Computed values

Fe4Co (#69)
functional: DFT (r2SCAN)
single-crystal elastic constant C11: 260 GPa
single-crystal elastic constant C12: 150 GPa
single-crystal elastic constant C13: 156 GPa
single-crystal elastic constant C22: 316 GPa
single-crystal elastic constant C23: 87.2 GPa
single-crystal elastic constant C33: 331 GPa

Sr3Pd2P4 (#12)
functional: DFT (r2SCAN)
ε″ (interband, 0.5 eV): 9.4
ε″ (interband, 0.75 eV): 11
ε″ (interband, 1 eV): 10
ε″ (interband, 1.25 eV): 8.0
ε″ (interband, 1.5 eV): 7.2
ε″ (interband, 2 eV): 8.2

PrLuSe3 (#63)
functional: r2SCAN+rVV10
lutetium electric field gradient (V_zz): -8.20 ×10²¹ V/m²
asymmetry parameter η of the Lu EFG tensor: 0.27
magnitude of C_Q(Lu): 692 MHz
max. NQR freq. (Lu): 147 MHz

Bi2ZnF8 (#12)
functional: DFT (r2SCAN)
average Bader volume of Bi: 16.6 Å3
average Bader volume of Zn: 8.5 Å3
average Bader volume of F: 14.6 Å3

NaSr2IO6 (#14)
functional: DFT (r2SCAN)
magnitude of C_Q(Sr): 31.4 MHz
max. NQR freq. (Sr): 5.13 MHz
iodine electric field gradient (V_zz): -0.31 ×10²¹ V/m²
asymmetry parameter η of the I EFG tensor: 0.67
magnitude of C_Q(I): 5.21 MHz
max. NQR freq. (I): 1.45 MHz

CaBiVO5 (P21/c)
functional: DFT (r2SCAN)
cell volume per atom: 16.1 Å^3/atom
expt.: CaBiVO5 (Pbca): volume 14.78 Å³/atom (diffraction)

BaSr2Y6O12 (P-6)
functional: DFT (r2SCAN)
m_e* in the ab plane: 5.8 m_0
electron effective mass along the c axis: 0.29 m_0

Cs3Cu2O4 (#63)
functional: DFT (r2SCAN)
calculated direct band gap: 0.69 eV

Y3Ni3Zn8 (#71)
functional: DFT (r2SCAN)
ε″ (interband, 3 eV): 9.4
ε″ (interband, 5 eV): 6.2

La2NiRh3As4 (P-4m2)
functional: DFT (r2SCAN)
worst-axis resistivity scaling figure of merit ρ_0 × λ: 35.0 ×10⁻¹⁶ Ω m²

LuTl3 (#221)
functional: DFT (r2SCAN)
average Bader charge of Lu: 1.52 e
average Bader charge of Tl: -0.51 e

Ba2AcSbO6 (#12)
functional: DFT (r2SCAN)
calculated electronic band gap: 4.47 eV

Na2BiScO4 (#10)
functional: DFT (r2SCAN)
m*_h,a: 0.41 m_0
effective hole mass parallel to b: 2.2 m_0
hole effective mass perpendicular to the ab plane: 16 m_0

YCo5Ga7 (#44)
functional: DFT (r2SCAN)
Y 4d electron count per atom (filled states): 2.4
band center ε_4d − E_F of occupied Y states: -2.95 eV
Co 3d electron count per atom (filled states): 7.8
band center ε_3d − E_F of occupied Co states: -2.33 eV
Ga 4s electron count per atom (filled states): 1.1
band center ε_4s − E_F of occupied Ga states: -6.96 eV

Cs2ReI4Cl2 (C2/m)
functional: r2SCAN+rVV10
cesium electric field gradient (V_zz): -0.49 ×10²¹ V/m²
asymmetry parameter η of the Cs EFG tensor: 0.58
magnitude of C_Q(Cs): 0.041 MHz
max. NQR freq. (Cs): 0.008 MHz
rhenium electric field gradient (V_zz): -13.2 ×10²¹ V/m²
asymmetry parameter η of the Re EFG tensor: 0.02

Ba5Sr2Ag (#55)
functional: DFT (r2SCAN)
calculated electronic band gap: 0.00 eV

Sr3RhCmO6 (#167)
functional: DFT (r2SCAN)
basal-plane hole effective mass: 5.0 m_0
hole effective mass along the c axis: 2.1 m_0

Y3CuTe2 (#12)
functional: r2SCAN+rVV10
formation energy from the elements: -1.08 eV atom⁻¹

La6PSe5 (C2/m)
functional: r2SCAN+rVV10
ε″ (interband, 3 eV): 3.2
ε″ (interband, 5 eV): 6.9

Bi6MgNb3O18 (#1)
functional: DFT (r2SCAN)
total spin magnetic moment with spin-orbit coupling: 1.00 μB per formula unit

Ba8RhPdPt2 (#65)
functional: DFT (r2SCAN)
Ba 5p electron count per atom (filled states): 6.0
band center ε_5p − E_F of occupied Ba states: -13.94 eV
Rh 4d electron count per atom (filled states): 9.1
band center ε_4d − E_F of occupied Rh states: -1.50 eV
Pd 4d electron count per atom (filled states): 9.7
band center ε_4d − E_F of occupied Pd states: -2.62 eV

LiBaAgS2 (#67)
functional: DFT (r2SCAN)
distance to the convex hull: 60 meV atom⁻¹
cohesive energy per atom: 3.90 eV atom⁻¹
ρ: 4.64 g/cc

ZrTiIr2Bi2 (Pm)
functional: DFT (r2SCAN)
NN Ti–Ir separation: 2.69 angstrom
NN Ir–Bi separation: 2.70 angstrom
NN Zr–Ir separation: 2.75 angstrom

FrSb2Te4 (#2)
functional: r2SCAN+rVV10
Sb 5s electron count per atom (filled states): 1.9
occupied Sb 5s band centre relative to the VBM: -8.94 eV
Sb 5p electron count per atom (filled states): 2.8
Te 5s electron count per atom (filled states): 1.9
occupied Te 5s band centre relative to the VBM: -10.83 eV
Te 5p electron count per atom (filled states): 4.4